Simulation summary

WMoO4 (No. 187); optB88-vdW; hole mass (harmonic mean over directions) 0.497 m_e; shear modulus (Hill average) 64.34 GPa; Young's modulus (Hill average) 163.8 GPa; elastic constant C11 498.0 GPa; elastic constant C12 178.1 GPa
potassium hexafluoromanganate(IV) (No. 186); r2SCAN; largest spin moment on one atom 2.820 μB
anatase-type tin dioxide; vdW-DF2 (remark: doubtful); hole mass (harmonic mean over directions) 5.334 m_e
SiSn (No. 216); r2SCAN; volume 27.4 Å³/atom
Fe2GaAs (No. 4), -2% isotropic strain within the (001) plane; LDA; longest distance from Ga to its first shell of neighbours 2.880 Å; strain normal to the (001) plane 2.137 %
MoSeTe (No. 187), uniaxial strain ∥ [1-100]: +2.25%; MACE-MPA-0+D3(BJ) (machine-learned potential) (remark: without LO-TO splitting); highest zone-center phonon frequency 309 cm-1
Cd3SnS2Te2 (P4/mmm); PET-OMat-S (machine-learned potential) (remark: without LO-TO splitting); highest zone-center phonon frequency 179 cm-1
L10 NiFe; revPBE; density of states within about 0.2 eV of the Fermi level 0.626 states/eV per atom; mean Fermi velocity 4.607 10⁵ m/s; spin polarisation near the Fermi level -45.61 %; largest spin moment on one atom 2.662 μB; vs expt.: NiFe (alloy, Fm-3m): ordered moment = 2.6 μB (for Fe, neutron diffuse scattering)